DFT results

We ran r²SCAN+D4 on B₂OS₂ in P-3m1, no. 164 and found that its calculated band gap is 3.53 eV.
When Sr3Ca2LuAlSn5O18 in P21/m is calculated with r²SCAN with the gap of HSE06, with independent particles, the highest principal long-wave refractive index is 1.95 and the energy of the single oscillator that stands for its dispersion is 10.3 eV.
We ran r²SCAN on the terbium niobium oxide TbNbO₄ in I4₁/amd, no. 141 and found that its volume is 14.7 Å³/atom. Measurements on TbNbO4 (C2/c) find a volume of 12.99 Å³/atom (296 K, diffraction).
We ran r²SCAN on Cu₂In₃Sn intermetallic in P4/nmm, no. 129 and found that its density is 7.77 g/cm³, its cohesive energy is 3.08 eV/atom and its states at Fermi level is 0.305 per eV per atom.
When La4O3N in Pm-3m is calculated with r²SCAN, the shear modulus is 68 GPa and the Young's modulus is 175 GPa.
When CsGaSi₇Te₁₂ in R3, no. 146 is calculated with HSE06, the calculated least direct gap is 2.42 eV, the calculated band gap with spin-orbit coupling is 2.35 eV, the density is 3.34 g/cm³ and the energy above competing phases is 28 meV/atom.
When the rubidium bismuth tantalum oxide Rb₂BiTaO₆ in Fm-3m, no. 225 is calculated with G₀W₀@r²SCAN (with r²SCAN's spin-orbit coupling added), the calculated least direct gap by G0W0 with spin-orbit coupling is 2.26 eV and the calculated excess of the least direct gap over the band gap by G0W0 with spin-orbit coupling is 0.04 eV.
We ran r²SCAN on the lead molybdenum sulfide PbMo₆S₈ in R-3, no. 148 (remark: the magnetic order is undecided) and found that its largest atomic moment is 0.12 μB, its magnetisation is 0.06 T, its size of the spin polarisation at Fermi level is 11 % and its lead of parallel spins over the best other order is 1 meV per magnetic atom.